We ran DD-PBE0 on PtN2O2 (space group R-3m) and found that its calculated band gap is 3.47 eV.

When PtAg15 (space group P-6m2) is calculated with optB88-vdW (remark: doubtful: it includes the strain energy of another functional's geometry), the formation energy is 0.02 eV per atom.

When CS14 (space group R-3m) (at 1 GPa) is calculated with r²SCAN+D3(BJ), the calculated band gap is 2.61 eV.

We ran r2SCAN meta-GGA on Lu2Cu2SrPbS6 (space group Amm2) and found that its volume is 21.0 Å³ per atom.

When W2S3I2Br2 (space group P1) is calculated with r²SCAN+rVV10, the density is 5.514 g/cm³, the lattice constant a is 7.553 Å, the lattice constant b is 9.330 Å and the lattice constant c is 9.384 Å.

When As2SSe2 (space group R-3m) (at 4 GPa) is calculated with N12-SX, the calculated smallest direct gap is 0.558 eV.

When OsNi6Cu (space group P4/mmm) is calculated with OFR2 (remark: doubtful: it includes the strain energy of another functional's geometry), the formation energy is 0.06 eV per atom.

When TiCr5Ga2 (space group P-4m2) is calculated with optB88-vdW, the calculated band gap is 0.00 eV.

When AlB6Sb7 (space group R3) is calculated with GGA-PBEsol, the electron effective mass is 0.30 electron masses.

We ran r2SCAN meta-GGA on K2MnGeF6 (space group R-3) (+2% biaxial strain in the (0001) plane, other dimensions held) and found that its largest spin moment on one atom is 4.594 μB, its energy relative to the unstrained cell is 4.520 meV/atom and its mean in-plane stress, positive in tension is 2.785 GPa.

When CoIr2Pd3 (space group R32) is calculated with GGA-PBEsol, the density of states within about 0.2 eV of the Fermi level is 1.603 states/eV per atom, the spin polarisation near the Fermi level is -10.74 % and the largest spin moment on one atom is 1.809 μB.

When V5Re6Si (space group Cmmm) is calculated with BEEF-vdW, the density of states within about 0.4 eV of the Fermi level is 0.496 states/eV per atom.

Measurements on CaZrO3 (Pnma) find a formation enthalpy of -1766.9 kJ/mol (perovskite, 298.15 K). We ran r2SCAN meta-GGA on lakargiite (calcium zirconium trioxide) and found that its formation energy is -3.64 eV per atom.

In experiments on unstrained Zr2Si (I4/mcm), the volume is 19.29 Å³/atom (diffraction). We ran r2SCAN meta-GGA on dizirconium silicide (space group I4/mcm) (+1.2% uniaxial strain along [110]) and found that its volume is 19.5 Å³ per atom.

We ran M05 on K2NaLaF6 (space group I4/m) (+0.75% biaxial strain in the (001) plane) and found that its calculated band gap is 9.08 eV.

When CuIn3P2Te2 (space group P-4m2) is calculated with r2SCAN meta-GGA, the formation energy is -0.36 eV per atom.

Measurements on Cu4NiSi2S7 (C2) at ambient pressure find a volume of 17.69 Å³/atom (diffraction). We ran PET-OMat-S (machine-learned potential) on Cu4NiSi2S7 (space group C2) (at 1.5 GPa) and found that its volume is 17.3 Å³ per atom.

We ran HSE06 hybrid DFT on ZnN2 (space group C2/m) (on the lattice of HgN2) and found that its calculated smallest direct gap is 1.209 eV.

When Ge4SiC (space group P3m1) is calculated with r2SCAN meta-GGA, the volume is 18.5 Å³ per atom.

When Ti2Zr2O (space group P4/mmm) (-1.6% biaxial strain in the (110) plane) is calculated with WC, the density of states within about 0.2 eV of the Fermi level is 1.150 states/eV per atom.

We ran GGA-PBEsol on IrCoRhAl4 (space group Amm2) (+1% biaxial strain in the (001) plane) and found that its volume is 14.2 Å³ per atom.

We ran DFT-LDA on HfNb6C2N5 (space group Imm2) and found that its density of states within about 0.4 eV of the Fermi level is 0.417 states/eV per atom.

When BiNS2F6 (space group Cmmm) is calculated with PBEsol+D3 (remark: doubtful), the electron effective mass is 1.31 electron masses.

We ran HSE12 on antimony dioxide (space group I41/amd) and found that its density of states within about 0.2 eV of the Fermi level is 0.133 states/eV per atom.